Simulation summary

PBE predicts that As1 Li1 O4 Pd2 (P4/nmm) has a formation energy of -1.0 eV/atom.
PBE predicts that Mn2Sb (P4/nmm) (remark: not the ground state; doubtful: it includes the strain energy of another functional's geometry) has a formation energy of 0.1 eV/atom. Experimentally, it has a formation enthalpy of -27 kJ/mol, or -0.095 eV per atom (give or take 0.015, at 298 K, by direct synthesis calorimetry).
PBEsol gives HfCoNiSi2 (I-4m2) a formation energy of -0.8 eV/atom.
r2SCAN+D3(BJ) gives a sheet of CdCl2 (R-3m) (1 layer) a formation energy of -1.3 eV/atom.